DFT results

Calculations on WMo2VSO7 (Cm) with PBE+D3(BJ) yield a mean atomic volume of 12 Å3/atom.
With GGA-PBEsol, we obtain for SrCa2F6 (P-3m1, trigonal) a mean atomic volume of 14 Å3/atom.
With SevenNet-l3i5 (machine-learned potential), we obtain for VPd3Ni2Si3 (Amm2, orthorhombic) a mean atomic volume of 13 Å3/atom.
Calculations on TlInP2 (R3m, rhombohedral) with GGA-PBE yield a mean atomic volume of 27 Å3/atom.
With PET-OMat-S (machine-learned potential), we obtain for RbLi4La (P6/mmm, hexagonal) a mean atomic volume of 36 Å3/atom.
Calculations on MgZnSiO4 (I212121, orthorhombic) with MACE-MPA-0+D3(BJ) (machine-learned potential) yield a mean atomic volume of 11 Å3/atom.
Calculations on Au2Cu (P-3m1) with GGA-PBEsol yield a mean atomic volume of 15 Å3/atom.
Calculations on Sr2ZrTiO6 (P4mm, tetragonal) with GGA-PBE yield a mean atomic volume of 14 Å3/atom.
Calculations on CsPbBr3 (cesium lead bromide) (I4/mcm, tetragonal) with DFT-LDA yield a mean atomic volume of 37 Å3/atom. As measured, CsPbBr3 (Pnma) has a volume of 39.83 Å³/atom (diffraction).
With GGA-PBEsol, we obtain for ZrSn2GeO8 (I-4, tetragonal) a mean atomic volume of 11 Å3/atom.
With GGA-PBEsol, we obtain for ordered Cd0.5Zn0.5S (P3m1, trigonal) a mean atomic volume of 22 Å3/atom.
With GGA-PBE, we obtain for LiSrSbS3 (P21/c) a mean atomic volume of 25 Å3/atom. Measurements on it find a volume of 24.18 Å³/atom (296 K, diffraction).
With GGA-PBEsol, we obtain for WC-type molybdenum phosphide a mean atomic volume of 14 Å3/atom. As measured, it has a volume of 14.35 Å³/atom (diffraction).
With vdW-DF-cx, we obtain for ordered CdS0.5Te0.5 (P3m1, trigonal) a mean atomic volume of 30 Å3/atom.
Calculations on wurtzite aluminum phosphide (P63mc, hexagonal) with CHGNet 0.3.0+D3(BJ) (machine-learned potential) yield a mean atomic volume of 20 Å3/atom.
Calculations on Pt4Ag4MgPb3 (Pmm2, orthorhombic) with EAM (force field) (remark: doubtful: it relaxed to a cell whose proportions differ from the given one's by over 8%) yield a mean atomic volume of 20 Å3/atom.